| Crystal | Symmetry | System | lab value | Method | Theoretical minimum direct band gap [eV] |
|---|---|---|---|---|---|
| InAsF6 | R-3 | - | - | HSE06 | 5.395 |
| BaTiO3(001) surface | C2/m | 12.1 Å film | bulk BaTiO3 (tetragonal, P4mm): smallest direct gap 3.05 eV (single crystal, 298 K, from k^2 extrapolation, optical absorption edge) | HSE06 | 5.205 |
| MgHgS2 | - | (010) film, about 9 Å thick (on the ordered crystal's own axes), with Cd for the outermost Hg | - | HISS+SOC | 2.784 |
| Ge2Si3 | C2/c | (110) surface, 9.4 Å film, hydrogen-capped | - | PBEsol | 1.981 |
| Li2CaBr4 | C2/m | - | - | TASK | 6.910 |
| TiMoVO6(100) surface | P42nm | 9.4 Å film | - | HISS | 0.961 |
| V2O5 | P21/c | freestanding sheet, 1 layer | bulk V2O5 (Pmmn): smallest direct gap 2.3 eV (powder, diffuse reflectance) | r2SCAN+rVV10 | 2.715 |
| CsTlZn2Sb2 | P-3m1 | - | - | vdW-DF3-opt1 | 0.283 |